Calculated properties

With r²SCAN, we obtain for 1T-NbSe2 (P-3m1) (remark: doubtful: it includes the strain energy of another functional's geometry) a heat of formation of -0.93 eV per atom.
With DFT-LDA, we obtain for rock-salt silicon carbide (Fm3̄m) a volume per atom of 8.0 Å3/atom. Measurements on SiC (R3m) find a volume of 10.35 Å³/atom (diffraction).
Calculations on CuPt-ordered InGaAs₂ with PET-OMAD-S (machine-learned potential) yield a bulk modulus K of 57 GPa.
Calculations on BTO (Pm3̄m) (in the SrTiO₃ lattice) with SevenNet-0 (machine-learned potential) yield a VRH shear modulus G of 115.8 GPa, a Young's modulus (Voigt–Reuss–Hill average) of 295.2 GPa, a stiffness matrix element C11 of 370.9 GPa, a stiffness matrix element C12 of 142.0 GPa and a stiffness matrix element C44 of 116.7 GPa. Experimentally, unstrained BaTiO3 (cubic, Pm-3m) has a Young's modulus of 120 GPa (ceramic, above Tc), a C11 of 214 GPa, a C12 of 140 GPa and a C44 of 119 GPa. Experimentally, unstrained BaTiO3 (tetragonal, P4mm) has a shear modulus of 67 GPa (polycrystal, 293 K).
With PET-OMAD-S+D3(BJ) (machine-learned potential), we obtain for Ba1 Na2 S2 (P3̄m1) a bulk modulus K of 40 GPa.
Calculations on BeZnSeTe (R3m) with DFT-LDA yield a theoretical minimum direct band gap of 1.201 eV.
Calculations on ZrWGe2 (Immm) (on the lattice of ZrTaGe2) with GGA-PBE yield an average nearest-neighbor distance ⟨dNN⟩ of 2.684 Å and a mean bond length between the W site and its 4 nearest neighbours of 2.661 Å.
With GLLB-SC, we obtain for W3MoSe4Te4 (Pmm2) a conduction-band effective mass of 0.61 m_e.